First-principles data

With HSE06 hybrid DFT, we obtain for KAs2Te (C2/m) a theoretical least direct gap of 1.56 eV and a theoretical band gap with spin-orbit coupling of 1.45 eV.
With r2SCAN meta-GGA, we obtain for Rb3SiF7 (Pm-3m) a theoretical least direct gap of 6.76 eV.
Calculations on Cs2TeAt6 (Fm-3m) with HSE06 hybrid DFT yield a theoretical least direct gap of 1.49 eV.
Calculations on BiYCl6 (P-3) with HSE06 hybrid DFT yield a theoretical least direct gap of 4.77 eV.
Calculations on HgIBr (Pna2_1) with HSE06 hybrid DFT yield a theoretical least direct gap of 2.62 eV. In the lab, HgIBr (alloy, Cmc21) shows a band gap of 2.7 eV (approximate absorption edge from UV-vis diffuse reflectance).
Calculations on BaMgC2O6 (R-3m) with HSE06 hybrid DFT yield a theoretical least direct gap of 6.18 eV.
Calculations on WSr3O6 (Fm-3m) with HSE06 hybrid DFT yield a theoretical least direct gap of 4.33 eV, a density of 5.90 g/cm³ and an energy above competing phases of 137 meV/atom.
Calculations on cubic CsGeBr3 (Pm-3m) with HSE06 hybrid DFT yield a theoretical least direct gap of 0.86 eV.
Calculations on K3CuC4 (Pbam) with HSE06 hybrid DFT yield a theoretical least direct gap of 3.63 eV.
Calculations on V3CrAsSe3 (P3m1) with HSE06 hybrid DFT yield a theoretical least direct gap of 1.35 eV.
With r2SCAN meta-GGA, we obtain for PtF3 (R-3) a theoretical least direct gap of 1.57 eV.
With DFT (PBEsol), we obtain for AuKS2 (Pmmm) a theoretical least direct gap of 0.91 eV.